Calculated properties

compound & symmetry & case & method & volume per atom [Å³ per atom] & measured \\
\hline
AcAg$_{2}$BS$_{4}$ & I222 & -2.4% uniaxial strain along [100] & GGA-PBEsol & 19.2 & - \\
ordered Sc$_{0.75}$In$_{0.25}$N & Cmmm & - & MS1 & 11.9 & - \\
Ca$_{2}$Mg$_{3}$InZn$_{4}$ & C222 & - & HSE & 22.9 & - \\
NbVSi & P4/nmm & - & GGA-PBEsol & 14.4 & - \\
Co2GaAl & Fm-3m & - & r²SCAN & 11.4 & - \\
Cu$_{2}$CdSnS$_{2}$Se$_{2}$ & C2 & +1.5% biaxial strain in the (001) plane & HSE & 23.4 & - \\
SiBr$_{4}$ & I-42m & - & r2SCAN+rVV10 & 33.1 & SiBr4 (P21/c): volume 33.91 Å³/atom (147 K, diffraction) \\
PbZn$_{2}$Te$_{3}$ & Imm2 & - & PET-OMAD-S+D3(BJ) (machine-learned potential) & 32.0 & - \\
B$_{3}$N$_{2}$P & Imm2 & +1.2% biaxial strain in the (100) plane & r²SCAN & 7.9 & - \\
BaAu$_{4}$Sb & F-43m & - & optB88-vdW & 23.5 & - \\
SrPtGe$_{3}$ & I4mm & - & PET-MAD-S 1.6 (machine-learned potential) & 20.7 & - \\
SrMgGa$_{4}$ & P-6m2 & - & r²SCAN & 21.2 & - \\
BiCuO$_{2}$ & P6$_{3}$/mmc & - & GGA-PBEsol & 17.1 & - \\
AgZn$_{2}$InSe$_{4}$ & I-42m & - & AM05 & 25.0 & - \\
CaIrRuGe$_{2}$ & I-4m2 & - & HISS & 17.7 & - \\
Nb3SeO8 & C2/m & - & rVV10 & 13.4 & - \\
SbTe$_{5}$ & P2/m & +2% biaxial strain in the (001) plane & PET-OMAD-S (machine-learned potential) & 31.4 & - \\
L12 TaCo3 & Pm-3m & +1.5% biaxial strain in the (001) plane & SCAN & 11.7 & unstrained TaCo3 (Pm-3m): volume 12.36 Å³/atom (diffraction) \\
SrMgInAl$_{2}$ & Imm2 & - & SevenNet-l3i5 (machine-learned potential) & 25.1 & - \\
Pt$_{6}$Ge$_{2}$Si & P-62m & - & GGA-PBEsol & 14.9 & - \\
KLiTe & Pnma & - & r²SCAN & 29.1 & KLiTe (P4/nmm): volume 30.12 Å³/atom (diffraction) \\
Ta$_{3}$VGa$_{4}$ & Cm & - & HSE & 15.8 & - \\
cubic vacancy-ordered double perovskite Rb$_{2}$TeI$_{6}$ & - & - & r2SCAN50 & 43.7 & - \\
ScNiCuZn & F-43m & - & BEEF-vdW & 14.6 & - \\